Within r2SCAN+rVV10, GeSSe (P3m1) (remark: without LO-TO splitting) is found to have an ω_max(Γ) of 363 cm⁻¹.
Ge3Si (R-3m) (+1.5% biaxial strain in the (0001) plane) was studied in PET-MAD-S 1.6 (machine-learned potential) (remark: without LO-TO splitting), where its ω_max(Γ) equals 462 cm⁻¹.
LiCs2SbI6 (Fm-3m) was studied in WC (remark: without LO-TO splitting), where its ω_max(Γ) equals 234 cm⁻¹.
InGaAl2S6 (P-3m1) was studied in DFT-PBEsol (remark: without LO-TO splitting), where its ω_max(Γ) equals 483 cm⁻¹.
Within MEAM (force field), cubic TiC (at 8 GPa) (remark: without LO-TO splitting) is found to have an ω_max(Γ) of 688 cm⁻¹.
hcp Ni (-2.4% biaxial strain in the (11-20) plane) was studied in DFT-r2SCAN (remark: without LO-TO splitting), where its ω_max(Γ) equals 301 cm⁻¹.
Within PBE+D3, fluorite CdF2 (remark: without LO-TO splitting) is found to have an ω_max(Γ) of 295 cm⁻¹. Experimentally, it has a highest zone-centre phonon of 315 cm⁻¹ (300 K, Raman scattering).
Within DFT (LDA), CrSi2 (P6422) (remark: without LO-TO splitting) is found to have an ω_max(Γ) of 488 cm⁻¹. As measured, it has a highest zone-centre phonon of 456 cm⁻¹ (the highest Raman-active mode, at 295 K, by Raman spectroscopy, on a single crystal).
YAlO3 (R32) was studied in DFT-PBE (remark: without LO-TO splitting), where its ω_max(Γ) equals 678 cm⁻¹.
tetragonal TiBaO3 (+1% biaxial strain in the (001) plane) was studied in PET-OMat-S (machine-learned potential) (remark: without LO-TO splitting), where its ω_max(Γ) equals 556 cm⁻¹. Experiment gives unstrained TiBaO3 (P4mm) a highest zone-centre phonon of 515 cm⁻¹ (single crystal, Raman).
hcp Ti (+2.4% biaxial strain in the (0001) plane, other dimensions held) was studied in GFN1-xTB (tight binding) (remark: without LO-TO splitting), where its ω_max(Γ) equals 292 cm⁻¹.
Within DFT-PBE, ordered Sc0.5Ga0.5N (R-3m) (-0.5% biaxial strain in the (10-10) plane) (remark: without LO-TO splitting) is found to have an ω_max(Γ) of 625 cm⁻¹.
ordered Mg0.25Cd0.5Zn0.25S (P3m1) was studied in SevenNet-l3i5 (machine-learned potential) (remark: without LO-TO splitting), where its ω_max(Γ) equals 345 cm⁻¹.
Within DFT-PBEsol, a sheet of PbCl2 (on the lattice of PbBr2) (remark: without LO-TO splitting) is found to have an ω_max(Γ) of 176 cm⁻¹.
Within DFT (LDA), Ti2Ag (I4/mmm) (remark: without LO-TO splitting) is found to have an ω_max(Γ) of 301 cm⁻¹.
Within rev-vdW-DF2, CdI2-type PtSe2 (remark: without LO-TO splitting) is found to have an ω_max(Γ) of 221 cm⁻¹.
Within DFT-PBEsol, alpha-Zr (P63/mmc) (remark: without LO-TO splitting) is found to have an ω_max(Γ) of 162 cm⁻¹.
Within DFT (LDA), ThCr2Si2-type Pd2LaAs2 (+2% biaxial strain in the (001) plane) (remark: without LO-TO splitting) is found to have an ω_max(Γ) of 244 cm⁻¹.
t-HfO2 (+1.5% uniaxial strain along [100]) was studied in PET-OMAD-S (machine-learned potential) (remark: without LO-TO splitting), where its ω_max(Γ) equals 651 cm⁻¹. Measurements on unstrained HfO2 (P21/c) find a highest zone-centre phonon of 773 cm⁻¹ (Raman scattering).
Within MACE-MPA-0 (machine-learned potential), Co2FeMn (P4/mmm) (remark: without LO-TO splitting) is found to have an ω_max(Γ) of 251 cm⁻¹.
A freestanding sheet of SbInSe2Te (+1% biaxial strain in its plane) was studied in PET-OMAD-S (machine-learned potential) (remark: without LO-TO splitting), where its ω_max(Γ) equals 188 cm⁻¹.
Within Stillinger-Weber (force field), a freestanding sheet of WS2 (remark: without LO-TO splitting) is found to have an ω_max(Γ) of 486 cm⁻¹.
GaAs (+2% biaxial strain in the (110) plane, other dimensions held) was studied in DFT-PBEsol (remark: without LO-TO splitting), where its ω_max(Γ) equals 253 cm⁻¹. As measured, unstrained GaAs (F-43m) has a highest zone-centre phonon of 267.5 cm⁻¹ (zone-centre TO phonon).
Within DFT-r2SCAN, CuAu-I ordered In0.5Ga0.5As (remark: without LO-TO splitting) is found to have an ω_max(Γ) of 248 cm⁻¹.
CsO (P-62m) was studied in DFT-PBEsol (remark: without LO-TO splitting), where its ω_max(Γ) equals 849 cm⁻¹. When CsO (Immm) is measured, the highest zone-centre phonon is 742 cm⁻¹ (by Raman scattering).
Within PET-OMat-S (machine-learned potential), PdIrGe2 (P21) (remark: without LO-TO splitting) is found to have an ω_max(Γ) of 204 cm⁻¹.
FeCoNi (I4mm) was studied in EAM (force field) (remark: without LO-TO splitting), where its ω_max(Γ) equals 263 cm⁻¹.
Cd2In2O5 (P63/mmc) was studied in DFT-PBE (remark: without LO-TO splitting), where its ω_max(Γ) equals 551 cm⁻¹.
Al5MoTi2 (Pmm2) was studied in PET-OMAD-S (machine-learned potential) (remark: without LO-TO splitting), where its ω_max(Γ) equals 366 cm⁻¹.
Within MACE-MPA-0 (machine-learned potential), ScAlN2 (P4/mmm) (+0.8% biaxial strain in the (110) plane) (remark: without LO-TO splitting) is found to have an ω_max(Γ) of 537 cm⁻¹.
ordered Ba0.5Sr0.5HfO3 (Fm-3m) was studied in MACE-MPA-0 (machine-learned potential) (remark: without LO-TO splitting), where its ω_max(Γ) equals 794 cm⁻¹.
Within PET-OMat-S+D3(BJ) (machine-learned potential), CsNaPb2Br6 (P4/mmm) (remark: without LO-TO splitting) is found to have an ω_max(Γ) of 152 cm⁻¹.